{"formula": "Mg-Pd-Zn compound Mg6Pd2Zn", "sg": "P-3m1, #164", "xc": "TM", "cell volume per atom [Å³ per atom]": 17.4}
{"formula": "Hf-Sn compound Hf3Sn", "sg": "P63/mmc, #194", "xc": "PBEsol", "cell volume per atom [Å³ per atom]": 20.9}
{"formula": "T′-La2PdO4", "xc": "r²SCAN+rVV10", "cell volume per atom [Å³ per atom]": 14.7, "expt.": "volume = 14.82 Å³/atom (diffraction)"}
{"formula": "LuPdSi (lutetium palladium silicide)", "sg": "P63/mmc, #194", "xc": "LAK", "cell volume per atom [Å³ per atom]": 18.7}